First-principles data

orthorhombic PbGeS₂(112) slab (Pmc2₁)
functional: r²SCAN+rVV10
surface energy: 0.49 J/m²

monoclinic Fe₅CoGa₆ (P2/m)
functional: DFT (r2SCAN)
energy of the cheapest swap of two unlike atoms: -0.05 eV

triclinic Ag₁₆Cu₈RhO₄(PO₄)₇ (P1)
functional: DFT (r2SCAN)
formation energy: -1.13 eV per atom

monoclinic Ti₄C₃ (C2/m), isolated He impurity
functional: DFT (r2SCAN)
heat of solution of He on C's site: 1.79 eV
heat of solution of He on C's site at saturation: 1.79 eV
change of volume by one atom of He on C's site: 3.3 Å³
binding energy of He on C's site with a vacancy: -0.01 eV

orthorhombic indium trichloride (Cmcm)
functional: DFT (r2SCAN)
shear modulus: 16 GPa
Young's modulus: 41 GPa

monoclinic niobium(IV) oxide (P2₁/c)
functional: DFT (r2SCAN)
density: 5.90 g/cm³
energy above competing phases: -22 meV/atom
cohesive energy: 6.83 eV/atom
lab value: NbO2 (I41/a): density = 5.9 g/cm³ (X-ray); NbO2 (tetragonal, I41/a): cohesive energy = 6.9272 eV per atom (0 K)

triclinic CaGe₂O₅
functional: DD-r²SCANH with spin-orbit coupling
theoretical band gap: 6.20 eV

In8SbAs7 (F-43m), interstitial As
functional: a hydrogen-like model (on r²SCAN+rVV10's band mass)
remark: a hydrogen-like estimate
defect's donor level, below the conduction-band bottom: 0.00 eV

InB3O6 (Ibam)
functional: DFT (r2SCAN)
theoretical band gap: 3.07 eV

orthorhombic Sr₄Zr₃O₁₀ (Pbca)
functional: the study of doping limits (r²SCAN, against HSE06's band edges)
n-type doping limit below the conduction-band bottom: -0.15 eV

monoclinic Cs₁₂Hg₁₂InSb₁₁Se₃₆(010) slab (Cm)
functional: DFT (r2SCAN)
surface energy: 0.20 J/m²

orthorhombic YCu₄Ga (Cmmm)
functional: DFT (r2SCAN)
density: 7.63 g/cm³
energy above competing phases: -10 meV/atom
cohesive energy: 4.08 eV/atom
states at Fermi level: 0.43 per eV per atom

CdI2-type zirconium(IV) selenide
functional: hybrid DFT (HSE06)
theoretical least direct gap: 1.80 eV
theoretical band gap with spin-orbit coupling: 0.81 eV
lab value: smallest direct gap = 1.61 eV, band gap = 1.18 eV

triclinic FeIn₇V₈O₂₈ (P1)
functional: r²SCAN+U
bulk modulus: 130 GPa

BaRh2Sn2 (I4/mmm), (103) surface
functional: DFT (PBEsol)
surface energy: 0.90 J/m²

orthorhombic Sr₄Ni (Cmce)
functional: r²SCAN+rVV10
volume: 43.9 Å³ per atom

ilmenite-type ZnSnO3 (R-3)
functional: G0W0 from r²SCAN (with r²SCAN's spin-orbit coupling added)
theoretical least direct gap by G0W0 with spin-orbit coupling: 3.84 eV
theoretical excess of the least direct gap over the band gap by G0W0 with spin-orbit coupling: 0.10 eV

monoclinic NaCu₁₁(PO₄)₄ (Cm)
functional: r²SCANh
volume: 11.7 Å³ per atom

tetragonal dizirconium silicide(101) slab (I4/mcm)
functional: r²SCAN+rVV10
work function: 3.34 eV

tetragonal BeIn₂Se₄ (I4̄)
functional: r²SCAN+rVV10
density: 5.24 g/cm³
energy above competing phases: 1 meV/atom
cohesive energy: 3.59 eV/atom

monoclinic Ti₅Te(201) slab (C2/m)
functional: DFT (r2SCAN)
surface energy: 1.46 J/m²

trigonal Al₄V₂O₉ (P3̄c1), element: V
functional: PBEsol+U+V (U and V by linear response)
band gap by PBEsol+U+V: 3.45 eV

β-gallium sesquioxide
functional: HSE06, of the electrons alone, at long wavelengths
birefringence: 0.037
refractive index: 1.893
lab value: refractive index = 1.9 (β, approximate, near infrared)

orthorhombic MnSI (Pmmn)
functional: r²SCAN+rVV10
density: 4.51 g/cm³
energy above competing phases: 60 meV/atom
cohesive energy: 3.41 eV/atom
states at Fermi level: 0.61 per eV per atom

monoclinic praseodymium orthoniobate (C2/c)
functional: DFT (r2SCAN)
formation energy: -3.40 eV per atom

monoclinic Er₂Pd₅Au₅(001) slab (C2/m)
functional: RPBE
surface energy: 0.95 J/m²

glaserite-type Rb₁.₅Na₀.₅RuO₄
functional: DFT (r2SCAN)
shear modulus: 17 GPa
Young's modulus: 43 GPa

Cs2Ag12Te7 (P-3)
functional: r²SCAN+rVV10
formation energy: -0.29 eV per atom

rhombohedral Ti₂SbTe₂(0001) slab (R3̄m)
functional: r²SCAN+D4
surface energy: 0.16 J/m²

monoclinic Cu₂Te₃ (C2/m)
functional: r²SCAN+rVV10
formation energy: 0.00 eV per atom

triclinic Bi₃Cu₄InW₈O₃₂ (P1̄)
functional: DFT (r2SCAN)
formation energy: -1.91 eV per atom

orthorhombic Sc₁₂Cu₅In (Immm)
functional: DFT (r2SCAN)
mean energy of a set of vacancies: 1.30 eV